First-principles data

CdBi2 (I4122) by PET-MAD-S 1.6 (machine-learned potential) -> shear modulus (VRH average) 10.79 GPa, aggregate Young's modulus Y (VRH) 28.51 GPa, single-crystal elastic constant C11 30.57 GPa, single-crystal elastic constant C12 23.15 GPa, single-crystal elastic constant C13 22.56 GPa, single-crystal elastic constant C33 45.91 GPa
HfTi$_3$VN$_5$ (R3m, #160) by SevenNet-l3i5 (machine-learned potential) -> shear modulus (VRH average) 115.2 GPa, aggregate Young's modulus Y (VRH) 303.3 GPa, single-crystal elastic constant C11 411.2 GPa, single-crystal elastic constant C12 193.6 GPa, single-crystal elastic constant C13 212.6 GPa, single-crystal elastic constant C33 424.2 GPa
Fe2CoNi (P4/mmm) by MEAM (force field) -> shear modulus (VRH average) 57.41 GPa, aggregate Young's modulus Y (VRH) 156.9 GPa, single-crystal elastic constant C11 211.6 GPa, single-crystal elastic constant C12 191.9 GPa, single-crystal elastic constant C13 183.5 GPa, single-crystal elastic constant C33 226.5 GPa
W$_3$Mn$_3$Pt$_2$ (P$\bar{6}$m2, #187) by MACE-MPA-0 (machine-learned potential) -> shear modulus (VRH average) 73.58 GPa, aggregate Young's modulus Y (VRH) 195.4 GPa, single-crystal elastic constant C11 298.0 GPa, single-crystal elastic constant C12 161.2 GPa, single-crystal elastic constant C13 117.5 GPa, single-crystal elastic constant C33 314.9 GPa
cubic mercury telluride (F$\bar{4}$3m, #216) by PET-MAD-S 1.6 (machine-learned potential) -> shear modulus (VRH average) 8.86 GPa, aggregate Young's modulus Y (VRH) 24.67 GPa, E − E$_{WZ}$ -1.82 meV per atom, Poisson's ratio ν$_H$ in the Hill approximation 0.391, polycrystalline longitudinal sound velocity 2.548 km/s, S-wave velocity of the polycrystalline material 1.076 km/s [measured: shear modulus 14.6 GPa (290 K, Hill average from single-crystal stiffnesses), Young's modulus 39.4 GPa (290 K, Hill average from single-crystal stiffnesses), Poisson's ratio 0.344 (isotropic average of measured elastic constants), longitudinal speed of sound 2.76 km/s (298 K)]
FePtPd$_2$Ni$_4$ (Pmm2, #25) by PET-OMat-S (machine-learned potential) -> shear modulus (VRH average) 77.37 GPa, aggregate Young's modulus Y (VRH) 203.9 GPa
Cu2InAlO4 (R-3m) by MACE-MPA-0 (machine-learned potential) -> shear modulus (VRH average) 44.03 GPa, aggregate Young's modulus Y (VRH) 118.7 GPa, single-crystal elastic constant C11 172.8 GPa, single-crystal elastic constant C12 82.12 GPa, single-crystal elastic constant C13 87.14 GPa, single-crystal elastic constant C33 379.7 GPa
Hf$_2$GeSiTe$_2$ (P$\bar{4}$m2, #115) by PET-MAD-S 1.6 (machine-learned potential) (remark: doubtful: it relaxed to a cell whose proportions differ from the given one's by over 8%) -> shear modulus (VRH average) 34.00 GPa, aggregate Young's modulus Y (VRH) 78.99 GPa, single-crystal elastic constant C11 159.8 GPa, single-crystal elastic constant C12 39.32 GPa, single-crystal elastic constant C13 15.42 GPa, single-crystal elastic constant C33 24.93 GPa
NaSnSb (P6$_3$mc, #186) by RPBE -> shear modulus (VRH average) 11.27 GPa, aggregate Young's modulus Y (VRH) 28.76 GPa, single-crystal elastic constant C11 47.08 GPa, single-crystal elastic constant C12 14.17 GPa, single-crystal elastic constant C13 14.45 GPa
Cd$_3$Zn$_3$Se$_2$Te$_4$ (P3m1, #156) by Stillinger-Weber (force field) -> shear modulus (VRH average) 21.22 GPa, aggregate Young's modulus Y (VRH) 55.72 GPa, single-crystal elastic constant C11 81.49 GPa, single-crystal elastic constant C12 35.95 GPa, single-crystal elastic constant C13 32.62 GPa, single-crystal elastic constant C33 81.14 GPa
NaLaRu$_2$O$_6$ (P4/mmm, #123) by MACE-MPA-0 (machine-learned potential) -> shear modulus (VRH average) 47.36 GPa, aggregate Young's modulus Y (VRH) 130.2 GPa, single-crystal elastic constant C11 235.4 GPa, single-crystal elastic constant C12 126.6 GPa, single-crystal elastic constant C13 141.2 GPa, single-crystal elastic constant C33 268.3 GPa
Ga$_2$Al$_5$As$_7$ (C2, #5), ordered C2 structure with 48% unlike-atom pairs by MACE-MPA-0+D3(BJ) (machine-learned potential) -> shear modulus (VRH average) 35.58 GPa, aggregate Young's modulus Y (VRH) 93.69 GPa
CdZnAsBr (R3m) by PET-MAD-S 1.6+D3(BJ) (machine-learned potential) -> shear modulus (VRH average) 6.07 GPa, aggregate Young's modulus Y (VRH) 17.24 GPa, single-crystal elastic constant C11 62.45 GPa, single-crystal elastic constant C12 56.63 GPa, single-crystal elastic constant C13 17.73 GPa, single-crystal elastic constant C33 40.10 GPa
Mn$_3$FeNi$_4$ (P4/mmm, #123) by PET-OMat-S (machine-learned potential) -> shear modulus (VRH average) 55.53 GPa, aggregate Young's modulus Y (VRH) 147.7 GPa, single-crystal elastic constant C11 213.0 GPa, single-crystal elastic constant C12 68.97 GPa, single-crystal elastic constant C13 148.3 GPa, single-crystal elastic constant C33 198.9 GPa
MnCo$_3$PbSi$_3$ (R3, #146) by MACE-MPA-0 (machine-learned potential) -> shear modulus (VRH average) 54.59 GPa, aggregate Young's modulus Y (VRH) 141.2 GPa, single-crystal elastic constant C11 207.3 GPa, single-crystal elastic constant C12 84.54 GPa, single-crystal elastic constant C13 68.60 GPa, single-crystal elastic constant C33 172.3 GPa
IrCu$_3$ (R$\bar{3}$m, #166) by SevenNet-0 (machine-learned potential) -> shear modulus (VRH average) 44.24 GPa, aggregate Young's modulus Y (VRH) 122.1 GPa, single-crystal elastic constant C11 275.8 GPa, single-crystal elastic constant C12 167.9 GPa, single-crystal elastic constant C13 105.9 GPa, single-crystal elastic constant C33 233.4 GPa
cubic antiperovskite Ca$_3$SnO by SevenNet-l3i5 (machine-learned potential) -> shear modulus (VRH average) 32.08 GPa, aggregate Young's modulus Y (VRH) 81.07 GPa, single-crystal elastic constant C11 93.91 GPa, single-crystal elastic constant C12 38.79 GPa, single-crystal elastic constant C44 35.50 GPa
Cs$_2$O$_6$IBr (Cm, #8) by revPBE+D3(BJ) -> shear modulus (VRH average) 12.13 GPa, aggregate Young's modulus Y (VRH) 30.41 GPa, Poisson's ratio ν$_H$ in the Hill approximation 0.253, polycrystalline longitudinal sound velocity 2.824 km/s, S-wave velocity of the polycrystalline material 1.623 km/s
AgBiCl$_4$ (C2/m, #12) by optB88-vdW -> shear modulus (VRH average) 8.12 GPa, aggregate Young's modulus Y (VRH) 22.08 GPa, Poisson's ratio ν$_H$ in the Hill approximation 0.360
GaAl$_2$N$_3$ (P3m1, #156) by DFT (PBEsol) -> shear modulus (VRH average) 114.4 GPa, aggregate Young's modulus Y (VRH) 287.6 GPa, single-crystal elastic constant C11 389.4 GPa, single-crystal elastic constant C12 120.0 GPa, single-crystal elastic constant C13 84.11 GPa
TaNb$_3$C$_4$ (P$\bar{6}$m2, #187) by MACE-MPA-0 (machine-learned potential) -> shear modulus (VRH average) 75.64 GPa, aggregate Young's modulus Y (VRH) 209.7 GPa, Poisson's ratio ν$_H$ in the Hill approximation 0.386, polycrystalline longitudinal sound velocity 7.135 km/s, S-wave velocity of the polycrystalline material 3.072 km/s, Debye characteristic temperature from elastic data 437.8 K
wurtzite zinc sulfide (P6$_3$mc, #186) by PET-OMAD-S (machine-learned potential) -> shear modulus (VRH average) 35.03 GPa, aggregate Young's modulus Y (VRH) 91.00 GPa, single-crystal elastic constant C11 125.5 GPa, single-crystal elastic constant C12 56.33 GPa, single-crystal elastic constant C13 42.43 GPa, single-crystal elastic constant C33 145.3 GPa [measured: shear modulus 33.3 GPa (single crystal), Young's modulus 87.3 GPa (single crystal), C11 124 GPa (wurtzite (2H), single crystal, 298 K), C12 60 GPa (wurtzite (2H), single crystal, 298 K), C13 45 GPa (single crystal, ultrasonic), C33 140 GPa (single crystal, ultrasonic)]
Rb2Cs2PCl (R-3m) by PET-MAD-S 1.6 (machine-learned potential) -> shear modulus (VRH average) 5.84 GPa, aggregate Young's modulus Y (VRH) 14.90 GPa, single-crystal elastic constant C11 20.26 GPa, single-crystal elastic constant C12 7.94 GPa, single-crystal elastic constant C13 7.45 GPa, single-crystal elastic constant C33 14.91 GPa
Hg4ZnS2Se3 (Imm2) by Stillinger-Weber (force field) -> shear modulus (VRH average) 22.37 GPa, aggregate Young's modulus Y (VRH) 59.82 GPa
In$_2$AlP$_2$As (P3m1, #156) by BLYP -> shear modulus (VRH average) 32.20 GPa, aggregate Young's modulus Y (VRH) 80.19 GPa, single-crystal elastic constant C11 99.99 GPa, single-crystal elastic constant C12 30.84 GPa, single-crystal elastic constant C13 24.82 GPa
MgHgZn3S5 (R3m) by SevenNet-l3i5+D3(BJ) (machine-learned potential) -> shear modulus (VRH average) 21.12 GPa, aggregate Young's modulus Y (VRH) 57.39 GPa, single-crystal elastic constant C11 95.92 GPa, single-crystal elastic constant C12 54.74 GPa, single-crystal elastic constant C13 47.57 GPa, single-crystal elastic constant C33 117.3 GPa
AlSb (F-43m) by DFT (r2SCAN) -> shear modulus (VRH average) 32.34 GPa, aggregate Young's modulus Y (VRH) 81.34 GPa, single-crystal elastic constant C11 86.14 GPa, single-crystal elastic constant C12 40.82 GPa, single-crystal elastic constant C44 41.05 GPa [measured: shear modulus 31.9 GPa, Young's modulus 83 GPa (polycrystal, 298 K), C11 87.7 GPa (cubic), C12 44.2 GPa (ZnS type, single crystal, adiabatic), C44 41.55 GPa (sphalerite, 300 K, ultrasonic wave propagation)]
ScInN$_2$ (P3m1, #156), at p = 5 GPa by PET-OMat-S (machine-learned potential) -> shear modulus (VRH average) 45.48 GPa, aggregate Young's modulus Y (VRH) 123.7 GPa, single-crystal elastic constant C11 228.7 GPa, single-crystal elastic constant C12 130.1 GPa, single-crystal elastic constant C13 117.8 GPa, single-crystal elastic constant C33 163.5 GPa
Cd5SSe4 (I-4m2) by PET-OMAD-S (machine-learned potential) -> shear modulus (VRH average) 14.96 GPa, aggregate Young's modulus Y (VRH) 41.01 GPa, single-crystal elastic constant C11 78.05 GPa, single-crystal elastic constant C12 33.34 GPa, single-crystal elastic constant C13 47.13 GPa, single-crystal elastic constant C33 64.03 GPa
CdMn$_2$SnO$_6$ (R3, #146) by MACE-MPA-0 (machine-learned potential) -> shear modulus (VRH average) 46.90 GPa, aggregate Young's modulus Y (VRH) 128.1 GPa, single-crystal elastic constant C11 238.7 GPa, single-crystal elastic constant C12 154.1 GPa, single-crystal elastic constant C13 104.7 GPa, single-crystal elastic constant C33 228.1 GPa
Sc$_3$La (Fm$\bar{3}$m, #225) by PET-MAD-S 1.6 (machine-learned potential) -> shear modulus (VRH average) 14.18 GPa, aggregate Young's modulus Y (VRH) 38.00 GPa, single-crystal elastic constant C11 44.24 GPa, single-crystal elastic constant C12 37.28 GPa, single-crystal elastic constant C44 32.44 GPa, Poisson's ratio ν$_H$ in the Hill approximation 0.340
Ba$_2$ZrPbO$_6$ (P4/mmm, #123) by MACE-MPA-0 (machine-learned potential) -> shear modulus (VRH average) 64.83 GPa, aggregate Young's modulus Y (VRH) 164.6 GPa, single-crystal elastic constant C11 223.3 GPa, single-crystal elastic constant C12 66.90 GPa, single-crystal elastic constant C13 67.65 GPa, single-crystal elastic constant C33 220.8 GPa